Task: estimate the rVV10 result for the (100) surface of ScNbSi2 (Pmn21) (7.4 Å film).
Answer: work function 4.04 eV

Task: estimate the DFT-PBEsol result for a neutral arsenic vacancy defect (site 3 of 4) in a sheet of arsenious sulfide (20 atoms/cell) (remark: doubtful).
Answer: work function 4.97 eV

Task: estimate the DFT (LDA) result for an isolated sheet of NbWS$_{3}$Se (#8) (1L) (remark: doubtful).
Answer: work function 5.98 eV

Task: estimate the DFT-PBEsol result for an α-molybdenum diboride(11$\bar{2}$0) slab (#191) (slab thickness = 4.5 Å).
Answer: work function 5.26 eV

Q: What does DFT-PBEsol give for a (10-10) film of LiAuSn (about 8 Å thick)?
A: The work function is 4.45 eV.

Measurements on the (110) surface of Mo (Im-3m) find a work function of 4.95 eV ((110) face).
Task: estimate the PW91 result for a molybdenum(110) slab (slab thickness = 15.6 Å).
Answer: work function 4.57 eV

Task: estimate the PBE+rVV10L result for a slab cut parallel to the (001) plane of titanium disilicide (~7 Å thick, outermost Si replaced by Ta).
Answer: work function 4.74 eV

Task: estimate the DFT-PBEsol result for a tin antimonide(100) slab (#119) (slab thickness = 6.0 Å).
Answer: work function 4.01 eV

Q: What does PBE+D3(BJ) give for an isolated sheet of NbMoS$_{4}$ (#8) (1L)?
A: The work function is 5.99 eV.

As measured, the (111) surface of Ni (Fm-3m) has a work function of 5.2 eV ((111) face).
Q: What does DFT-PBE give for a nickel(111) slab (slab thickness = 17.8 Å)?
A: The work function is 5.11 eV.

Task: estimate the DFT-PBEsol result for a Ti$_{2}$NbCN$_{2}$(001) slab (#71) (slab thickness = 18.3 Å).
Answer: work function 3.29 eV

Task: estimate the r²SCAN+rVV10 result for an isolated sheet of GeIn$_{2}$Te$_{4}$ (#160) (1L) (remark: doubtful).
Answer: work function 5.28 eV

Task: estimate the rev-vdW-DF2 result for a PdNiSi$_{4}$(11$\bar{2}$0) slab (#166) (slab thickness = 3.9 Å).
Answer: work function 4.50 eV

Q: What does DFT-PBE give for the (11-20) surface of L11 PtCu (R-3m) (8.2 Å film)?
A: The work function is 4.93 eV.

Q: What does DFT-r2SCAN give for the (100) surface of AgInBi (Imm2) (4.8 Å film)?
A: The work function is 3.98 eV.

Task: estimate the DFT-r2SCAN result for an ordered In$_{0.5}$Ga$_{0.5}$Sb(010) slab (#8) (slab thickness = 14.1 Å).
Answer: work function 4.30 eV